Computed values

| compound | space group | case | functional | remark | result | observed |
|---|---|---|---|---|---|---|
| Ni3Cu2Ga | P-3m1 | - | PET-OMat-S (machine-learned potential) | doubtful: the cell is unstable against strain in DFT | C11 287.6 GPa; C12 131.2 GPa; C13 87.61 GPa; C33 326.1 GPa; C44 37.44 GPa | - |
| Ti3Pt | Pm-3n | Ir_Pt, 12.5% Ir | r²SCAN | - | mean density of states in a window of roughly ±0.4 eV centred on EF 1.173 states/eV per atom | - |
| TaSi2C3 | I-4m2 | (100) face, 6.3 Å film | GGA-PBEsol | - | work function φ 4.3 eV | - |
| KRhSe2 | P-3m1 | - | optB88-vdW | - | computed bandgap energy 0.9 eV | - |
| ordered WS1.5Te0.5 | Cm | two-dimensional crystal, 2 layers | r2SCAN+D3(BJ)-ATM+SOC | doubtful | E_vac − E_VBM 5.8 eV | - |
| Au7Cu2 | P-62m | (10-10) face, 6.7 Å film | r2SCAN+D3(BJ) | - | γ_surf 1.5 J m-2 | - |
| LuNi4Cd | F-43m | - | HSE | - | mean density of states in a window of roughly ±0.4 eV centred on EF 0.454 states/eV per atom | - |
| Cr3Ge | Pm-3n | - | r²SCAN | - | mean density of states in a window of roughly ±0.4 eV centred on EF 0.721 states/eV per atom | - |
| MnBiNbO5 | P1 | Pb substituting for Bi, 1 in 4 | GGA-PBEsol | - | cell spin magnetic moment 1 Bohr magnetons; largest atomic spin magnetic moment 4.087 Bohr magnetons | - |
| Ta6Zn7 | R-3m | (10-11) surface, 12.8 Å film | GGA-PBEsol | - | γ_surf 2.6 J m-2 | - |
| Ba2Se3 | Cmc2_1 | (010) face, 8.8 Å film | GGA-PBEsol | - | E_vac − E_VBM 5.2 eV | - |
| MgCu2SnSe4 | I-4 | - | optB86b-vdW | - | computed largest eigenvalue gap in the neighborhood of the Fermi level 0.224 eV | - |
| Sc2Zr2O7 | C2/m | (010) surface, 4.4 Å film | HSE | - | ⟨dNN⟩ 1.974 Å; film thickness (nucleus to nucleus) 3.251 Å; minimum atomic pair distance r_min 1.939 Å | - |
| Cu2SiSSe2 | Cmc2_1 | (100) face, 17.0 Å film | LDA | - | E_vac − E_VBM 5.1 eV | - |
| KTaO3 | C2/c | (010) face, 10.6 Å film | HSE | - | computed minimum direct energy gap 4.816 eV | bulk KTaO3 (Pm-3m): smallest direct gap 4.35 eV (single crystal, spectroscopic ellipsometry) |
| Pd3In2Sb | - | (110) slab, about 12 Å thick (on the ordered crystal's own axes), with Cd for the outermost In | HSE | - | work function φ 4.5 eV | - |
| Ta5Mo | P4/mmm | (110) face, 9.2 Å film | HSE | - | computed bandgap energy 0.0 eV | - |
| kaliochalcite (KH3Cu2S2O10) | - | S_i^0, 36-atom cell, from the pure elements | r²SCAN | - | formation energy 3.1 eV | - |
| Lu3In3Te2Se4 | P1 | - | PET-OMAD-S (machine-learned potential) | - | Voigt–Reuss–Hill shear modulus 14.01 GPa; E_Hill 36.05 GPa; highest Γ-point phonon frequency of the simulation cell 156.7 cm-1; E_mix (ref. LuInSe2 and LuInTe2, both R3m) 6.610 meV per atom; polycrystalline Poisson's ratio ν (Hill average) 0.287; polycrystalline P-wave velocity 2.571 km s⁻¹ | - |
| theta-Al2O3 | - | (100) face, 17.2 Å film | MACE-MPA-0 (machine-learned potential) | - | γ_surf 0.6 J m-2 | Al2O3 (phase not stated): mean surface energy 0.905 J/m² (polycrystal) |
| MgCu2Zn4 | R-3m | (0001) surface, 12.4 Å film | r2SCAN+rVV10 | - | work function φ 4.0 eV | - |
| MgYCoCu3 | R3m | - | SevenNet-l3i5 (machine-learned potential) | - | Voigt–Reuss–Hill shear modulus 41.59 GPa; E_Hill 111.1 GPa; highest Γ-point phonon frequency of the simulation cell 282.4 cm-1; E_mix (ref. MgYCu4 and MgYCo4, both F-43m) 18.33 meV per atom; polycrystalline Poisson's ratio ν (Hill average) 0.335; polycrystalline P-wave velocity 5.054 km s⁻¹ | - |
| Cs2UI6 | Fm-3m | - | HSE | - | net spin moment 0.2 Bohr magnetons per atom | - |
| VRuIr6 | P4/mmm | Ir_Ru^0, 32-atom cell | LDA | - | mean density of states in a window of roughly ±0.4 eV centred on EF 0.929 states/eV per atom | - |
| CdHg4Se3STe | C222_1 | - | PET-OMat-S (machine-learned potential) | - | polycrystalline transverse sound velocity 1.386 km s⁻¹; Debye temperature ΘD from the average sound velocity 147.7 K | - |
| Li2ZrF6 | P-31m | (11-20) face, 10.0 Å film | r2SCAN+D3(BJ)-ATM | - | γ_surf 0.8 J m-2 | - |
| Sr2AgZn4Ga3 | P-4m2 | Ag_Ga^0 (5-fold site), 30-atom cell, from the pure elements | MACE-MPA-0 (machine-learned potential) | - | formation energy 0.4 eV | - |
| Sr2BiF2 | I4/mmm | V_Bi^0, 25-atom cell | r²SCAN | - | average outward relaxation of the first-neighbor shell around the defect -0.039 Å; max. displacement of host atoms 0.174 Å | - |
| Cd2HgZn3S6 | P3m1 | Ga_Zn (site 1 of 3), 1 in 12 | LDA | doubtful | cell spin magnetic moment 0.474 Bohr magnetons; largest atomic spin magnetic moment 0.100 Bohr magnetons | - |
| Pb3SnSe2Te2 | Cm | (010) surface, 11.0 Å film | PET-OMat-S (machine-learned potential) | - | γ_surf 0.3 J m-2 | - |
| Ti4Ir2Co | R-3m | - | HSE | doubtful: it includes the strain energy of another functional's geometry | formation energy from the elements -0.8 eV per atom | - |
| K2PdS2 | Cmc2_1 | (010) face, 11.5 Å film | GGA-PBEsol | - | computed bandgap energy 0.3 eV | - |